SiGe (R-3m) (uniaxial strain ε = -1% along [11-20]) was studied in GGA-PBE (remark: without LO-TO splitting), where its top optical phonon equals 459 cm⁻¹. Experimentally, Si0.5Ge0.5 (diamond-type random alloy, Fd-3m) has a highest zone-centre phonon of 490 cm⁻¹ (film, 300 K, Raman scattering).
Al3Zn (Pm-3m) was studied in PET-OMat-S (machine-learned potential) (remark: without LO-TO splitting), where its top optical phonon equals 291 cm⁻¹.